At the DFT (r2SCAN) level, NiLa2Sb (Amm2) (on the lattice of Sc2NiSb) (remark: without LO-TO splitting) shows a top optical phonon of 299 cm⁻¹. According to DFT (PBEsol), MoBaS4 (I41/a) (remark: without LO-TO splitting) has a top optical phonon of 492 cm⁻¹. According to SevenNet-l3i5+D3(BJ) (machine-learned potential), ZnPbSeTe (R3m) (on the lattice of HgZnSeTe) (remark: without LO-TO splitting) has a top optical phonon of 235 cm⁻¹. According to DFT (r2SCAN), As4SiS8 (F-43m) (at 0.5 GPa) (remark: without LO-TO splitting) has a top optical phonon of 474 cm⁻¹. At the DFT (r2SCAN) level, silicon carbide (SiC) (I212121) (-0.5% biaxial strain in the (001) plane) (remark: without LO-TO splitting) shows a top optical phonon of 844 cm⁻¹. In experiments on unstrained SiC (3-layer polytype, F-43m), the highest zone-centre phonon is 795 cm⁻¹ (Raman). According to DFT (PBEsol), In3AgSb2Te2 (P-4m2) (+3% biaxial strain in the (001) plane) (remark: without LO-TO splitting) has a top optical phonon of 170 cm⁻¹. At the SevenNet-l3i5+D3(BJ) (machine-learned potential) level, rhombohedral Bi2Te3 (R-3m) (remark: without LO-TO splitting) shows a top optical phonon of 139 cm⁻¹. In experiments on it, the highest zone-centre phonon is 133 cm⁻¹ (rhombohedral, 300 K, Raman). According to r2SCAN+D4, CdBaOSe (P63mc) (remark: without LO-TO splitting) has a top optical phonon of 515 cm⁻¹.